Calculated properties

Task: estimate the r2SCAN meta-GGA result for rhombohedral Dy-Hg compound Dy4Hg (space group No. 166).
Answer: density 9.87 g/cm³ and states at Fermi level 1.58 per eV per atom

Q: What does HSE06 hybrid DFT give for Sr3In2O6 (space group I4/mmm)?
A: The calculated band gap is 2.26 eV.

Task: estimate the r2SCAN meta-GGA result for rhombohedral Y-Pd compound Y3Pd4 (space group No. 148).
Answer: volume 20.6 Å³ per atom

Q: What does r2SCAN+rVV10 give for TlCl2 (space group I41/a)?
A: The calculated band gap is 2.27 eV.

Q: What does r2SCAN+rVV10 give for the (100) surface of monoclinic neodymium diselenide (space group No. 14) (remark: 4f levels left out)?
A: The ionization energy is 5.34 eV.

Task: estimate the r2SCAN meta-GGA result for alpha-tellurium dioxide (space group No. 92).
Answer: depth of the self-trapped electron's level 2.58 eV, electron self-trapping energy 0.48 eV and depth of the level of an electron self-trapped on Te 2.58 eV

Q: What does r2SCAN meta-GGA give for monoclinic Hf3NiSi3 (hafnium nickel silicide) (space group No. 12)?
A: The calculated band gap is 0.00 eV.

Task: estimate the HSE06 hybrid DFT result for tetragonal ZnGa2GeN4 (space group No. 121).
Answer: calculated least direct gap 2.95 eV and calculated band gap with spin-orbit coupling 2.95 eV
As measured, ZnGa2GeN4 (alloy, P63mc) has a band gap of 3.02 eV.

Task: estimate the r2SCAN meta-GGA result for tetragonal PrMo2Si2C (space group No. 123) (remark: 4f moments left out).
Answer: magnetic moment 0.00 μB per atom

Task: estimate the r2SCAN meta-GGA result for the (100) surface of cubic La4Si3 (lanthanum silicide) (space group No. 220).
Answer: surface energy 0.96 J/m²

Q: What does r2SCAN meta-GGA give for YTi4N4 (space group I4/m)?
A: The formation energy is -1.71 eV per atom.

Q: What does r2SCAN+rVV10 give for orthorhombic La-Ni-Zn compound La3Ni3Zn (space group No. 63)?
A: The bulk modulus is 73 GPa.

Q: What does r2SCAN meta-GGA give for the (110) surface of B2 cobalt aluminide (remark: on (110), next to Co)?
A: The barrier to splitting gaseous CH4 in r2SCAN is 0.816 eV and the transition-state energy for splitting CH4 in r2SCAN is 0.82 eV.

Q: What does a search for hops corrected in HSE06 (with a learned potential, which alone relaxed some or all structures) give for MgV3O7 (space group Pnma)?
A: The migration barrier for interstitial Cu along the easiest path, by HSE06 is 0.304 eV.

Q: What does DFT (PBEsol) give for PrAl2Si2 (space group P-3m1)?
A: The formation energy is -0.40 eV per atom.

Q: What does r2SCAN meta-GGA give for tetragonal Y-Mg-Ni compound Y2MgNi2 (space group No. 127)?
A: The calculated band gap is 0.00 eV.

Task: estimate the r2SCAN meta-GGA result for a dilute Mo solute in W15MoB16 (space group C2).
Answer: heat of solution of the dopant -0.71 eV, heat of solution of the dopant at saturation 0.09 eV, change of volume by one atom of the dopant -0.1 Å³ and binding energy of the dopant with a vacancy -0.07 eV

Q: What does HSE06 hybrid DFT give for γ-sodium ferrite?
A: The calculated least direct gap is 4.68 eV, the density is 3.29 g/cm³ and the energy above competing phases is 7 meV/atom.
When NaFeO2 (phase not stated) is measured, the density is 4.05 g/cm³.

Q: What does r2SCAN meta-GGA give for orthorhombic Nb6Si5 (niobium silicide) (space group No. 72)?
A: The magnetic moment is 0.00 μB per atom.

Task: estimate the the study of doping limits (r2SCAN, against HSE06's band edges) result for triclinic CaSi7P10 (space group No. 1).
Answer: n-type doping limit below the conduction-band bottom -0.09 eV

Q: What does HSE06 hybrid DFT give for Ga2Ge2O7 (space group P21/c)?
A: The calculated band gap is 4.52 eV.

Task: estimate the r2SCAN meta-GGA result for trigonal NaY2NS2 (space group No. 164).
Answer: density 3.98 g/cm³, energy above competing phases 114 meV/atom and cohesive energy 5.31 eV/atom

Task: estimate the r2SCAN meta-GGA result for orthorhombic Ca-Pt-Sn compound CaPtSn (space group No. 62).
Answer: density 8.75 g/cm³, energy above competing phases -81 meV/atom, cohesive energy 4.68 eV/atom and states at Fermi level 0.38 per eV per atom

Task: estimate the r2SCAN meta-GGA result for Hf2ZrSnN (space group Cmcm).
Answer: shear modulus 62 GPa and Young's modulus 165 GPa

Task: estimate the r2SCAN meta-GGA result for hexagonal La-Ni compound La7Ni3 (space group No. 186).
Answer: density 6.71 g/cm³, energy above competing phases -7 meV/atom, cohesive energy 4.35 eV/atom and states at Fermi level 0.95 per eV per atom

Q: What does r2SCAN+rVV10 give for tetragonal Bi2OTe2 (space group No. 129)?
A: The volume is 28.1 Å³ per atom.

Q: What does r2SCAN+rVV10 give for cubic CoScTe (cobalt scandium telluride) (space group No. 216)?
A: The density is 7.12 g/cm³, the energy above competing phases is 141 meV/atom and the cohesive energy is 4.67 eV/atom.

Q: What does DFT (PBEsol) give for the (001) surface of monoclinic Hf2Zr2N3 (hafnium zirconium nitride) (space group No. 12)?
A: The work function is 3.61 eV.

Q: What does r2SCAN+rVV10 give for In4As3S (space group I-42m)?
A: The calculated band gap is 0.00 eV.

Q: What does r2SCAN meta-GGA give for tetragonal YCoGe (yttrium cobalt germanide) (space group No. 129) (non-spin-polarized)?
A: The density is 6.78 g/cm³, the cohesive energy is 4.85 eV/atom and the states at Fermi level is 0.712 per eV per atom.

Task: estimate the r2SCAN+U result for MnSO4 (space group Cmcm).
Answer: shear modulus 37 GPa and Young's modulus 94 GPa

Q: What does r2SCAN+rVV10 give for the (10-12) surface of hexagonal Y5Ge3C (space group No. 193)?
A: The work function is 3.41 eV.